[PBE] cubic perovskite SrNbO3 (space group Pm-3m): polycrystalline longitudinal sound velocity = 7.212 km/s, transverse wave speed cT in a polycrystalline solid = 3.949 km/s, Debye temperature from elastic constants = 551.8 K
[RPBE] wurtzite InP (space group P63mc): calculated smallest direct gap = 0.498 eV [expt.: InP (P63mc): band gap 1.42 eV (nanostructure, 300 K, photoluminescence)]